DFT results

Hf2Ge2TeO (P4mm) by MACE-MPA-0 (machine-learned potential) => average volume per atom 18.3 Å^3/atom
GeBr4 (P-43m), +3% isotropic strain within the (001) plane by SevenNet-0+D3(BJ) (machine-learned potential) => energy relative to the unstrained structure 1.649 meV per atom, average of the two in-plane principal stresses (tension taken as positive) 0.250 GPa
4H-Au by PW91 => DOS within ~0.2 eV of EF 0.289 states/eV per atom
rhombohedral LiNiO2 by DFT (PBEsol) => compression modulus 137 GPa
ordered Ge0.5Si0.5O2 (C2) by DFT (PBE) => theoretical bandgap 4.16 eV
Nb2O5 (I4/mmm) by r²SCAN+rVV10 => average volume per atom 18.8 Å^3/atom; vs observed: Nb2O5 (C2/c): volume 11.91 Å³/atom (diffraction)
InScO3 (P63/mmc) by DFT (PBEsol) => density 5.398 g/cm³, average nearest-neighbour interatomic distance 2.082 Å, a-axis length 3.431 Å, unit cell dimension c 12.54 Å, mean distance d_avg of the 6 nearest atoms from the In site 2.230 Å
GaAl2N3 (Cmc2_1), -1.6% isotropic strain within the (001) plane by DFT (PBEsol) => lowest ω_opt(Γ) (< 0 if imaginary) 132.4 cm⁻¹, direction-averaged optical dielectric constant 4.911
Ca2CdNiO6 (P4/mmm), on the lattice of Ca2CuNiO6 by DFT (PBEsol) (remark: doubtful) => highest spin magnetic moment among all atomic sites 0.222 μ_B
NbMoC (P4/nmm) by r2SCAN meta-GGA => average volume per atom 13.0 Å^3/atom
Rh3Pb2S2 (R-3m), +1% isotropic strain within the (0001) plane by DFT (PBEsol) => a-axis length 5.770 Å, unit cell dimension c 13.68 Å, density 9.942 g/cm³, average nearest-neighbour interatomic distance 2.467 Å, shortest bond length from Rh to its first coordination sphere 2.311 Å, first-shell Rh bond distance (max.) 2.311 Å; vs observed: Rh3Pb2S2 (rhodoplumsite, rhombohedral, R-3m): a = 5.73 Å (natural mineral); unstrained Rh3Pb2S2 (rhodplumsite, R-3m): density 9.85 g/cm³
Ru2Co3Ni3 (P4mm) by SevenNet-0 (machine-learned potential) => formation energy from the elements 0.10 eV per atom
L12 Ni3Ge (Pm-3m) by AM05 => Fermi velocity averaged over the Fermi surface 1.620 10⁵ m/s
AlTaO4 (C2/m), -1% isotropic strain within the (001) plane by SevenNet-0 (machine-learned potential) => energy relative to the unstrained structure 2.714 meV per atom, average of the two in-plane principal stresses (tension taken as positive) -3.656 GPa
KSbO3 (Pnma) by HSE06 hybrid DFT => theoretical minimum direct energy gap 0.793 eV
RuNi3Sn4 (R3) by RPBE => formation energy from the elements 0.00 eV per atom